First-principles data

- NaPt4Si3 (P4/mmm): DFT (r2SCAN) formation energy per atom -0.72 eV/atom
- monoclinic Li2In(HPO4)(PO4) (P21): DFT (r2SCAN) formation energy per atom -2.28 eV/atom
- cubic Ti2Ni (Fd-3m): DFT (r2SCAN) formation energy per atom -0.28 eV/atom [measured: formation enthalpy -83.68 kJ/mol, or -0.2891 eV/atom (298 K)]
- hexagonal FeInO3: r2SCAN+U formation energy per atom -1.81 eV/atom
- hexagonal Sc3In: DFT (r2SCAN) formation energy per atom -0.38 eV/atom
- hexagonal BCl3 (P63/m): rev-vdW-DF2 formation energy per atom -1.08 eV/atom
- tetragonal Zr2Ga (I4/mcm): DFT (r2SCAN) formation energy per atom -0.53 eV/atom [measured: formation enthalpy -0.553 eV per atom (give or take 0.022, by direct synthesis calorimetry)]
- tetragonal EuIr2Ge2 (I4/mmm): DFT (r2SCAN) formation energy per atom -0.78 eV/atom
- cubic TiMo7 (Im-3m): DFT (r2SCAN) formation energy per atom -0.09 eV/atom
- cubic Pb2MgWO6 (Fm-3m): DFT (r2SCAN) formation energy per atom -2.08 eV/atom
- 4H-BaRuO3 (P63/mmc): DFT (r2SCAN) formation energy per atom -2.06 eV/atom
- NaCl-type LaSb: rev-vdW-DF2 formation energy per atom -1.29 eV/atom [measured: formation enthalpy -261.1 kJ/mol (300 K, direct-reaction isoperibol calorimetry)]